Computed values

NiCuSn intermetallic (space group I4mm), at 8 GPa by GGA-PBEsol → lattice parameter along the a axis 3.199 angstrom, unit cell dimension c 7.900 angstrom, ρ_calc 9.898 g cm⁻³, average nearest-neighbor distance ⟨dNN⟩ 2.558 angstrom, ⟨d⟩ from the Ni site to its 10 NNs 2.613 angstrom
TeBi₂ (space group P3̄m1), at 1 GPa by r²SCAN+D3(BJ) → lattice parameter along the a axis 4.440 angstrom, unit cell dimension c 17.95 angstrom, ρ_calc 8.866 g cm⁻³, average nearest-neighbor distance ⟨dNN⟩ 3.076 angstrom, Bi-site bond distance averaged over the first neighbor shell 3.098 angstrom [expt.: TeBi2 (P-3m1) at ambient pressure: a = 4.465 Å (powder XRD)]
Sn₂Cd₂Se₃Te (space group C2/m) by r²SCAN → lattice parameter along the a axis 13.90 angstrom, cell parameter along the b axis 4.247 angstrom, unit cell dimension c 7.275 angstrom, ρ_calc 6.503 g cm⁻³, average nearest-neighbor distance ⟨dNN⟩ 2.874 angstrom, β (conventional cell) 100.6 degrees
Ag₂NiAu intermetallic (space group P4/mmm), at 3 GPa by r²SCAN → lattice parameter along the a axis 2.812 angstrom, unit cell dimension c 7.703 angstrom, ρ_calc 12.85 g cm⁻³, average nearest-neighbor distance ⟨dNN⟩ 2.681 angstrom, shortest Ag nearest-neighbour distance 2.638 angstrom, maximum first-shell bond length around silver 2.905 angstrom